First-principles data

Cu₂O(AsO₄) (C2/m, #12) was studied in r²SCAN, where its magnetic moment per atom equals 0.00 μ_B/atom.
Sc₃CoNi₂Sb₃ (I4̄m2, #119) was studied in GGA-PBE, where its magnetic moment per atom equals 0.00 μ_B/atom.
LiNi₂Ga₄ (P4/mmm, #123) was studied in r²SCAN, where its magnetic moment per atom equals 0.00 μ_B/atom.
Li₂ICl (P3m1, #156) was studied in r²SCAN, where its magnetic moment per atom equals 0.00 μ_B/atom.
Cs₂CuScBr₆ (Fm3̄m, #225) was studied in r²SCAN, where its magnetic moment per atom equals 0.00 μ_B/atom.
Heusler Pd₂ZrSn was studied in r²SCAN, where its magnetic moment per atom equals 0.00 μ_B/atom.
double perovskite Ca₂FeMoO₆ was studied in r²SCAN+U, where its magnetic moment per atom equals 0.00 μ_B/atom. When Ca2FeMoO6 (P21/c) is measured, the saturation moment per atom is 0.37 μB (monoclinic double perovskite, ceramic, SQUID magnetometry).
Within r²SCAN+U, VWO₂Cl₄ (C2/c, #15) (remark: the magnetic order is undecided) is found to have a magnetic moment per atom of 0.00 μ_B/atom.
Within GGA-PBE, Ca₂CuAlSi₂ (Pmmn, #59) is found to have a magnetic moment per atom of 0.00 μ_B/atom.
potassium auride (Pm3̄m, #221) was studied in r²SCAN, where its magnetic moment per atom equals 0.00 μ_B/atom.
sodium antimony disulfide (Pna2₁, #33) was studied in HSE06+D3, where its magnetic moment per atom equals 0.00 μ_B/atom.
beryllium hydride (P3₂21, #154) was studied in HSE, where its magnetic moment per atom equals 0.00 μ_B/atom.
Within r²SCAN+rVV10, HfTe (R3̄m, #166) is found to have a magnetic moment per atom of 0.00 μ_B/atom.
zinc-blende manganese antimonide was studied in r²SCAN, where its magnetic moment per atom equals 2.00 μ_B/atom. In the lab, MnSb (NiAs type, P63/mmc) shows a saturation moment per atom of 1.76 μB.
Ga₄B₉N₉Se₄ (R3̄m, #166) was studied in r²SCAN+rVV10, where its magnetic moment per atom equals 0.00 μ_B/atom.
Within GGA-PBE, DyIr₂B (P6₂22, #180) (remark: 4f moments left out) is found to have a magnetic moment per atom of 0.00 μ_B/atom.